DFT results

[r2SCAN+D3(BJ)] ordered Sn0.125Ge0.625Si0.25 (P3m1), ε_[0001] = -1.5%, uniaxial: V/N = 23.0 Å³/atom
[DFT (LDA)] SiC (Ama2): V/N = 10.8 Å³/atom [experiment: SiC (R3m): volume 10.35 Å³/atom (diffraction)]
[MACE-MPA-0+D3(BJ) (machine-learned potential)] mercurous tellurite (Hg2TeO3) (Pma2): V/N = 20.8 Å³/atom [experiment: volume 19.69 Å³/atom (diffraction)]
[PBE+D4] Ga2PN (P-4m2), at 4 GPa: V/N = 15.1 Å³/atom
[DFT (PBEsol)] PbSnSSe (Pmm2), ε_[001] = -1.5%, uniaxial: V/N = 26.2 Å³/atom
[r2SCAN+D3(BJ)] ScB7N8 (Cm): V/N = 9.4 Å³/atom
[PBE+D3(BJ)] BiVS4 (P-6m2), no spin: V/N = 19.5 Å³/atom
[DFT (r2SCAN)] ScInN2 (R-3m): V/N = 12.0 Å³/atom
[DFT (PBEsol)] YGdO3 (P3m1), +2% uniaxial strain along [1-100]: V/N = 13.6 Å³/atom
[DFT (PBEsol)] V2WCN2 (Pm): V/N = 9.8 Å³/atom
[r2SCAN+rVV10] RbLi4La (P6/mmm), ε_[0001] = -1%, uniaxial: V/N = 36.5 Å³/atom
[DFT (PBEsol)] Ge3Hf3N8 (P-6), under biaxial strain of -2% in the (0001) plane: V/N = 14.2 Å³/atom